{"compound": "ordered InP0.5Sb0.5", "space_group": "#164", "system": "neutral Va_Sb (site 1 of 2), 36-atom supercell", "method": "DFT (PBEsol)", "density of electronic states g(E) within roughly 0.4 eV on either side of the Fermi level [states/eV per atom]": 0.405}
{"compound": "YAsO", "space_group": "#44", "system": "(100) facet, d_slab = 7.8 Å", "method": "BLYP", "work function Φ [eV]": 2.95}
{"compound": "ordered Sc0.2In0.6Ga0.2N", "space_group": "#44", "system": "(100) facet, d_slab = 6.9 Å", "method": "vdW-DF2", "remark": "doubtful: it includes the strain energy of another functional's geometry", "specific surface energy [J/m^2]": 1.28}
{"compound": "ordered Si0.5Sn0.5", "space_group": "#199", "system": "(001) facet, H-terminated 7.1 Å slab", "method": "r2SCAN+SOC", "remark": "doubtful: it includes the strain energy of another functional's geometry", "surface formation energy with respect to the bulk and H2 molecules [J/m^2]": -0.004}
{"compound": "InPt2Ca", "space_group": "#194", "system": "(10-10) facet, d_slab = 7.9 Å", "method": "r2SCAN+SOC", "work function Φ [eV]": 3.62}
{"compound": "La2Ti2SiO9", "space_group": "C2/m", "system": "Ce substituting for La (19-fold site), 1 in 4", "method": "r2SCAN meta-GGA", "remark": "doubtful: it includes the strain energy of another functional's geometry", "substitution energy [eV]": 0.56}
{"compound": "ordered MoSe1.5Te0.5", "space_group": "#10", "system": "two-dimensional structure, 2-layer-thick film", "method": "EV93", "calculated band gap [eV]": 1.13, "experiment": "MoSe1.5Te0.5 (alloy, P63/mmc): optical gap = 1.42 eV (1 layer, photoluminescence peak)"}
{"compound": "ordered Zr0.5Ti0.5Se0.5Te1.5", "space_group": "#6", "system": "In_Ti, 1/4 substitution", "method": "HSE06+D3(BJ)", "remark": "doubtful: it includes the strain energy of another functional's geometry", "substitution energy [eV]": 2.40}
{"compound": "MgNaSb", "space_group": "#129", "system": "(101) facet, d_slab = 11.8 Å", "method": "HSE06@PBE", "calculated band gap [eV]": 1.12}
{"compound": "ordered InGa0.5Al0.5Se3", "space_group": "#15", "system": "(110) facet, d_slab = 8.7 Å", "method": "GW (G₀W₀@r2SCAN)", "calculated smallest direct gap [eV]": 3.119}
{"compound": "ordered Hg0.6Zn0.4Te", "space_group": "#5", "system": "(100) facet, d_slab = 15.0 Å", "method": "DFT (PBEsol)", "VBM depth below vacuum [eV]": 5.26}
{"compound": "Mo3W3Al8", "space_group": "Amm2", "method": "PET-MAD-S 1.6 (machine-learned potential)", "remark": "doubtful: the cell and its end members may not have kept one structure", "enthalpy of mixing ΔH_mix from the I4/mmm end members W3Al4 and Mo3Al4 [meV per atom]": 0.072}
{"compound": "Al7Cu", "space_group": "#1", "system": "neutral Va_Al (next to 10 Al and 2 Cu), 32-atom supercell", "method": "r2SCAN meta-GGA", "mean outward relaxation of the nearest neighbours around the defect [Å]": -0.038, "largest atomic shift in the host crystal [Å]": 0.255}
{"compound": "SrAg2SeTe", "space_group": "P3m1", "system": "neutral Te-on-Se antisite, 30-atom cell", "method": "TPSSh", "calculated largest gap near E_F [eV]": 1.116, "calculated HOMO-LUMO energy gap ΔE_HL [eV]": 1.116}
{"compound": "ordered MgZr0.5Ti0.5", "space_group": "#99", "system": "(110) facet, d_slab = 6.3 Å", "method": "DFT-LDA", "work function Φ [eV]": 3.64}
{"compound": "Rb2NiBr5", "space_group": "I4mm", "method": "PBEsol+DMFT", "maximum PM-phase persistent d-shell moment [μ_B]": 1.083, "highest instantaneous on-site magnetic moment of the d electrons [μ_B]": 1.433}